Simulation summary

CdSnF6 (R-3) / r2SCAN / volume 14.8 Å³ per atom; vs experiment: volume = 15.06 Å³/atom (diffraction)
NiPS3 (No. 12), +3% uniaxial deformation along [100], cell otherwise fixed / HSEsol / computed band gap 2.68 eV; vs experiment: unstrained NiPS3 (C2/m): band gap = 1.6 eV
Nb3TaGa4O16 (No. 5), -3.6% uniaxial deformation along [001], cell otherwise fixed / HSE06 / mean distance to the nearest neighbour 1.895 Å / shortest distance from Nb to its first shell of neighbours 1.873 Å / longest distance from Nb to its first shell of neighbours 2.140 Å
In2O3 (No. 36) / r2SCAN / electron effective mass 0.29 electron masses; vs experiment: In2O3 (Ia-3): electron mass = 0.3 m_e (density-of-states)
GdSCl (No. 129) / MACE-MPA-0 (machine-learned potential) / volume 21.8 Å³ per atom
FeGe2 (I4/mcm), +3% uniaxial strain along [100], other dimensions held / PBEsol+DMFT / computed band gap 0.00 eV; vs experiment: unstrained FeGe2 (I4/mcm): band gap = 0 eV (metallic, no gap)
SrBaB2F10 (No. 44) / PBEsol / electron effective mass 0.54 electron masses
ordered Zr0.25Ti1.75N (No. 38), +2.4% strain applied along the [100] axis / PBEsol / computed band gap 0.00 eV
PdScNS (No. 123), lattice fixed to that of ScNiNS / PBEsol / reflectance at 589 nm 53.37 % / refractive index at 589 nm 1.468 / extinction coefficient at 589 nm 2.550 / refractive index at 193 nm 2.183 / extinction coefficient at 193 nm 1.457
SnS (No. 129), Cmca starting structure / LDA / volume 23.8 Å³ per atom; vs experiment: SnS (Pnma): volume = 24.31 Å³/atom (diffraction)
CaH2F4 (Fddd) / vdW-DF2 / formation energy -2.80 eV per atom
C6H11F6N2P (No. 14) / r²SCAN+D3(BJ) (remark: doubtful: two programs disagree under rVV10) / lattice constant b 8.654 Å; vs experiment: a = 8.757, b = 9.343, c = 13.701 Å (single crystal, 295 K, single-crystal X-ray diffraction, on the paper's own axes)
Ir3Co (No. 221) / SCAN+rVV10 / volume 12.7 Å³ per atom
AlCuAu2Te4 (No. 39) / r2SCAN / volume 28.6 Å³ per atom
ordered InP0.2Sb0.8 (No. 160) / LDA / volume 32.1 Å³ per atom
PtFe2Mn3 (No. 156) / r2SCAN (remark: not the ground state) / lattice constant a 2.735 Å / lattice constant c 13.18 Å / density 9.174 g/cm³ / mean distance to the nearest neighbour 2.671 Å
ZnPb2F6 (No. 139), lattice fixed to that of Ba2ZnF6 / LDA / computed smallest direct gap 4.181 eV
MnFe2Pt2Ni5 (P4/mmm), +1% uniaxial strain along [100] / r2SCAN / magnetic moment 1.35 μB per atom
ordered Ga0.6Al0.4As (No. 119), +3% uniaxial deformation along [100], cell otherwise fixed / PBEsol / hole mass (harmonic mean over directions) 0.129 m_e / energy relative to the unstrained cell 7.893 meV/atom / uniaxial stress, positive in tension 3.713 GPa
Al5In2P5Sb2 (No. 160), -1.5% strain applied along the [11-20] axis / HSE06 / computed smallest direct gap 1.101 eV / energy relative to the unstrained cell 1.898 meV/atom / uniaxial stress, positive in tension -1.643 GPa
La2Na2SbCl5 (No. 139), P = 1 GPa / PBE0-1/3 / computed smallest direct gap 1.373 eV
Li2HgSiS3Se (Cc) / HSE06 / density 3.981 g/cm³ / mean distance to the nearest neighbour 2.271 Å / lattice constant a 10.71 Å / lattice constant b 8.060 Å / lattice constant c 8.075 Å / β of the conventional cell 90.76 °
Au4Ag2Li3 (C2/m), on the lattice of Au4Cu2Li3 / r2SCAN / density of states within about 0.2 eV of the Fermi level 0.225 states/eV per atom
Fe3Sr2O3S2 (No. 55) / PET-OMat-S (machine-learned potential) (remark: doubtful: it relaxed to a cell whose proportions differ from the given one's by over 8%) / volume 15.9 Å³ per atom
Hf2Ge (No. 140), (110) in-plane biaxial strain of -0.8% / SevenNet-l3i5 (machine-learned potential) / volume 19.3 Å³ per atom
Ba4ZrTaRu2O12 (R-3m), +0.5% biaxial strain in the (0001) plane / MACE-MPA-0 (machine-learned potential) / volume 14.9 Å³ per atom
InYTe2 (P4/mmm) / SevenNet-0 (machine-learned potential) / formation energy -0.92 eV per atom
CrRh6Pt (P4/mmm) / PBEsol+SOC / computed band gap 0.00 eV
Nb3Cr2Mo3 (Immm) / r2SCAN / volume 15.5 Å³ per atom
Ga2In2Sb3As (No. 160) / PBEsol / formation energy -0.08 eV per atom
Li7Rh (No. 225), under +1.12% shear between [001] and [110] / optB88-vdW / density of states within about 0.2 eV of the Fermi level 0.393 states/eV per atom / energy relative to the unstrained cell 0.155 meV/atom / shear stress 0.275 GPa
ordered Cd0.25Hg0.75S (No. 160), -2.4% strain applied along the [11-20] axis / Stillinger-Weber (force field) / volume 24.8 Å³ per atom